Calculated properties

RbTlIn2Cl4 (space group P2/m), +3.6% biaxial strain in the (010) plane, other dimensions held; PET-OMAD-S (machine-learned potential); E_strain: 11.22 meV per atom; average in-plane stress (tensile positive): 1.395 GPa
AlFe (space group Pm-3m, #221); DFT (LDA); volume: 11.1 Å³/atom [experiment: volume 12.32 Å³/atom (diffraction)]
H4PtSr (space group Immm, #71); OFR2; hole eff. mass (directional harmonic avg.): 0.474 m_e
cubic Laves phase Cr2Nb; BEEF-vdW (remark: without LO-TO splitting); maximum zone-center phonon frequency (no LO-TO splitting): 408 cm⁻¹
Cd4S5Te2Zn3 (space group R3m, #160), under biaxial strain of +1% in the (0001) plane; PET-OMat-S+D3(BJ) (machine-learned potential); E_strain: 1.294 meV per atom; average in-plane stress (tensile positive): 0.815 GPa
Au5Cr (space group Cmmm, #65), under biaxial strain of -0.75% in the (001) plane; r²SCAN-L; theoretical Eg: 0.00 eV
ordered Lu2Si1.5Ge0.5O7 (space group Pm, #6); DD-r²SCANH; theoretical direct band gap: 8.010 eV
Ga5As4Sb (space group I-4m2); GFN1-xTB (tight binding) (remark: without LO-TO splitting); maximum zone-center phonon frequency (no LO-TO splitting): 240 cm⁻¹